Simulation summary

Compound; Space group; System; Theory; Remark; Result; experiment
B2 BeNi; -; -; GGA-PBE; -; "DOS within ~0.2 eV of EF 0.493 states/eV per atom; Fermi-surface average of vF 4.458 10⁵ m/s"; -
GeSi₃C₃Sn; Pm, monoclinic; -; TPSS; -; calculated band-gap energy 0.00 eV; -
NbMoO₄; C2/m, monoclinic; -; r²SCAN; -; "unit-cell parameter a 9.320 Å; b-axis length 4.002 Å; lattice parameter c 8.009 Å; mass per unit volume 6.130 g/cm3; mean nearest-neighbour (NN) spacing 1.974 Å; lattice parameter β (conventional cell) 113.5 °"; -
Co₂Pd₃Ni₃Ge₈; Pm, monoclinic; (100) in-plane biaxial strain of +0.8%; GGA-PBE; -; "DOS within ~0.4 eV of EF 0.385 states/eV per atom; energy relative to the unstrained structure 0.992 meV atom⁻¹; direction-averaged in-plane stress σip (positive for tension) 1.238 GPa"; -
scandium niobate (ScNbO₄); P4̄m2, tetragonal; -; HSEsol; -; calculated smallest direct gap 3.439 eV; ScNbO4 (monoclinic wolframite-type, P2/c): band gap = 4.8 eV (powder, UV-vis diffuse reflectance)
HgZnS₂; P6₃mc, hexagonal; -; r2SCAN+D3(BJ); -; "second-order elastic constant C33 130.3 GPa; second-order elastic constant C44 19.90 GPa; ν (Hill average) 0.353; longitudinal sound velocity vl (polycrystalline) 3.990 km s⁻¹; speed of sound (shear waves, polycrystal) 1.902 km s⁻¹; Debye temperature (elastic) 226.5 K"; -
In₄SbP₃; P4̄3m, cubic; -; r2SCAN+D3(BJ)-ATM; -; B0 62 GPa; -
manganese telluride (MnTe); P6₃/mmc, hexagonal; +3.6% (0001) biaxial strain, out-of-plane dimension fixed; GGA-PBEsol; -; "Fermi-surface average of vF 3.049 10⁵ m/s; maximum local spin moment 3.778 μ_B; energy relative to the unstrained structure 13.30 meV atom⁻¹; direction-averaged in-plane stress σip (positive for tension) 3.214 GPa"; MnTe (P63/mmc): ordered moment = 4.62 μB (for Mn, at 2 K, by neutron diffraction, on a single crystal)
B20 nickel monosilicide; P2₁3, cubic; -; RPBE; -; formation energy -0.36 eV per atom; NiSi (Pnma): formation enthalpy = -20.6 kcal/mol (298 K)
1T-titanium diselenide; P3̄m1, trigonal; (0001) in-plane biaxial strain of +0.8%; rev-vdW-DF2; without LO-TO splitting; maximum zone-center phonon frequency (no LO-TO splitting) 293 cm^-1; -
hexagonal diamond Si; P63/mmc; -; PET-MAD-S 1.6 (machine-learned potential); -; "second-order elastic constant C44 45.97 GPa; ν (Hill average) 0.237; Vickers hardness (empirical model) 8.382 GPa; longitudinal sound velocity vl (polycrystalline) 8.359 km s⁻¹; speed of sound (shear waves, polycrystal) 4.905 km s⁻¹; Debye temperature (elastic) 594.3 K"; "Si (Fd-3m): Poisson's ratio = 0.28 (298 K), longitudinal speed of sound = 8430 m/s, transverse speed of sound = 5.84 km/s, Debye temperature = 645 K (single crystal, 280 K); Si (cubic, Fd-3m): Knoop hardness = 1150 kgf/mm² (298 K)"
β-BiPd; -; (100) in-plane biaxial strain of +1.6%; GGA-PBEsol; -; "longest Bi bond length in the first coordination shell 3.408 Å; lattice strain perpendicular to the (100) planes -2.274 %"; -
CoPt₂Ni₂Si₄; P3m1, trigonal; under uniaxial strain of +0.5% in the [0001] direction; GGA-PBE; -; "unit-cell parameter a 3.937 Å; lattice parameter c 9.671 Å; mass per unit volume 8.683 g/cm3; mean nearest-neighbour (NN) spacing 2.311 Å; minimum first-shell distance around Si 2.209 Å; longest Si bond length in the first coordination shell 2.670 Å"; -
SnSi₂Ge₃; I4̄m2, tetragonal; (001) in-plane biaxial strain of +0.75%; GGA-PBE; -; lowest zone-center optical phonon frequency (negative if imaginary) 63.07 cm^-1; -
Rh₃Te₈; R3̄, rhombohedral; under uniaxial strain of -1.5% in the [11̄00] direction; GGA-PBEsol; -; calculated band-gap energy 0.00 eV; -
InGaPSb; Pmm2, orthorhombic; (001) in-plane biaxial strain of -1%; CHGNet 0.3.0 (machine-learned potential); "doubtful: it relaxed to a cell whose proportions differ from the given one's by over 8%; without LO-TO splitting"; maximum zone-center phonon frequency (no LO-TO splitting) 217 cm^-1; -